According to r2SCAN+rVV10, PbAu2S2 (P41212) has a calculated density of 9.27 g/cc, an energy above the lowest-energy combination of other phases of 11 meV/atom and an atomization energy per atom of 3.67 eV/atom.
At the r2SCAN+rVV10 level, Cs3FeBr5 (I4/mcm) shows a calculated density of 4.18 g/cc, an energy above the lowest-energy combination of other phases of 7 meV/atom and an atomization energy per atom of 3.26 eV/atom.
At the r2SCAN meta-GGA level, Hf2LiAsSe3 (No. 2) shows a magnetization M of 0.00 μB/atom.
At the r2SCAN meta-GGA level, ordered Cs0.5K0.5FeS2 (No. 5) shows a heat of formation of -0.94 eV/atom.
According to r2SCAN meta-GGA, Sr4MnTe5 (R-3m) has a mean atomic volume of 36.9 Å³ per atom.
At the r2SCAN+U+rVV10 level, TlFe2OCl5 (P4/mbm) shows a magnetization M of 0.00 μB/atom.
At the r2SCAN+U level, potassium sodium nickel oxide (K2NaNi3O6) (No. 12) shows a calculated density of 4.65 g/cc.
According to r2SCAN meta-GGA, intermetallic BaCuSn3 (No. 107) has a calculated density of 6.87 g/cc, an atomization energy per atom of 3.56 eV/atom and a total density of states (TDOS) at EF of 0.25 per eV per atom.
According to constrained RPA (on PBEsol's bands without spin), lithium cuprate (No. 71) has a U_cRPA (frontier d bands) of 3.4 eV, a cRPA U/W ratio of the frontier d bands of 3.00 and an interionic electron-transfer cost normalised to the hopping-induced spread of the orbitals of 4.13.
According to r2SCAN meta-GGA, iron monosilicide (No. 191) has a heat of formation of -0.15 eV/atom. Experiment gives FeSi (P213) a formation enthalpy of -0.4166 eV/atom (298 K, calorimetry by Körber and Oelsen).
At the HSE06 hybrid DFT level, NaSc(CO3)2 (R-3) shows a heat of formation of -2.19 eV/atom.
At the r2SCAN meta-GGA level, CuRh2Se4 (Fd-3m) shows a calculated density of 7.11 g/cc, an energy above the lowest-energy combination of other phases of -40 meV/atom, an atomization energy per atom of 4.04 eV/atom and a total density of states (TDOS) at EF of 0.75 per eV per atom.
According to r2SCAN+rVV10, Rb3U2Cl9 (R-3c) has a calculated density of 4.03 g/cc, an energy above the lowest-energy combination of other phases of 88 meV/atom and an atomization energy per atom of 4.16 eV/atom.
According to r2SCAN meta-GGA, cesium copper beryllium fluoride (Cs2CuBeF6) (No. 2) has a mean atomic volume of 17.5 Å³ per atom.
At the r2SCAN+rVV10 level, cobalt manganese telluride (CoMn3Te4) (No. 121) shows a magnetization M of 0.25 μB/atom.
According to r2SCAN meta-GGA, TiH3 (Fm-3m) has a magnetization M of 0.13 μB/atom.
According to r2SCAN meta-GGA, potassium metaphosphate (No. 62) has a mean atomic volume of 16.1 Å³ per atom. In the lab, KPO3 (Pnma) shows a volume of 17.11 Å³/atom (diffraction).
According to DFT (PBE), skutterudite cobalt triantimonide has a magnetization M of 0.00 μB/atom.
According to r2SCAN+U, vanadium(III) oxyfluoride (No. 84) has a computed band gap Eg of 0.93 eV.
According to r2SCAN+D4, C5H6OS2 (No. 4) has a calculated density of 1.47 g/cc and an energy above the lowest-energy combination of other phases of 206 meV/atom.
At the r2SCAN+rVV10 level, half-Heusler BiPtMn shows a magnetization M of 1.42 μB/atom.
According to r2SCAN meta-GGA, Mn3Ni8Cu2Ga3 (Pmmm) has a calculated density of 8.61 g/cc, an atomization energy per atom of 4.23 eV/atom and a total density of states (TDOS) at EF of 0.372 per eV per atom.
According to r2SCAN meta-GGA, intermetallic Pd2Cu2Au5In3 (No. 123) has a magnetization M of 0.00 μB/atom.
According to HSE06 hybrid DFT, potassium copper niobium sulfide (KCu2NbS4) (No. 40) has a computed Eg (direct) of 2.76 eV.
According to r2SCAN+U+rVV10, beryllium chromium fluoride (Be2CrF6) (No. 14) (remark: the magnetic order is undecided) has a maximum local magnetic moment of 3.06 Bohr magnetons, a μ_0M_s of 0.43 T and an energy by which FM order is favored over the best competing order of 0.0 meV per magnetic atom.
At the r2SCANh level, ordered In0.5Al0.5P (No. 26) shows a heat of formation of -0.57 eV/atom.
At the r2SCAN+rVV10 level, cesium bismuth fluoride (CsBiF4) (No. 164) shows a heat of formation of -2.77 eV/atom.
At the DFT (PBE) level, intermetallic Zr2Pd2In (No. 136) shows a calculated density of 8.66 g/cc, an energy above the lowest-energy combination of other phases of -63 meV/atom, an atomization energy per atom of 5.10 eV/atom and a total density of states (TDOS) at EF of 0.67 per eV per atom.
At the r2SCAN+U level, NaTlFe2O6 (P21) shows a magnetization M of 0.00 μB/atom.
At the r2SCAN meta-GGA level, platinum indium selenide (Pt2InSe3) (No. 164) shows a magnetization M of 0.00 μB/atom.
According to DFT (PBE), Gd2NiAu (Fm-3m) has a maximum local magnetic moment of 7.00 Bohr magnetons, a μ_0M_s of 0.00 T, an unsigned degree of spin polarisation at EF of 0.0 % and an energy by which FM order is favored over the best competing order of -6 meV per magnetic atom.
According to r2SCAN meta-GGA, intermetallic Y3MgCo4 (No. 25) has a heat of formation of -0.03 eV/atom.